{"formula": "C1 N3 Ti4", "sg": "Pm-3m, no. 221", "xc": "DFT-PBEsol", "mass per unit volume [g/cm^3]": 5.400, "mean distance to the closest neighbouring atom [angstrom]": 2.113, "lattice parameter along the a axis [angstrom]": 4.226, "mean bond length at the C site for 6-fold coordination [angstrom]": 2.113, "mean bond length at the N site for 6-fold coordination [angstrom]": 2.113}
{"formula": "fcc scandium dihydride", "xc": "DFT-PBEsol", "mass per unit volume [g/cm^3]": 2.951, "mean distance to the closest neighbouring atom [angstrom]": 2.047, "lattice parameter along the a axis [angstrom]": 4.728, "⟨dNN⟩ (Sc site, 8-fold coordination) [angstrom]": 2.047, "lab value": "density = 2.851 g/cm³ (CaF2 type, 298 K), a = 4.785 Å (cubic)"}
{"formula": "Al1 C1 Nb1 W1", "sg": "P-6m2, no. 187", "xc": "DFT-PBEsol", "mass per unit volume [g/cm^3]": 9.594, "mean distance to the closest neighbouring atom [angstrom]": 2.298, "lattice parameter along the a axis [angstrom]": 3.043, "unit-cell parameter c [angstrom]": 13.63, "⟨dNN⟩ (W site, 3-fold coordination) [angstrom]": 2.108}
{"formula": "LiRhAl2", "sg": "Fm-3m", "xc": "DFT-PBEsol", "mass per unit volume [g/cm^3]": 5.083, "mean distance to the closest neighbouring atom [angstrom]": 2.590, "lattice parameter along the a axis [angstrom]": 5.982, "⟨dNN⟩ (Rh site, 8-fold coordination) [angstrom]": 2.590, "lab value": "a = 5.977 Å (diffraction)"}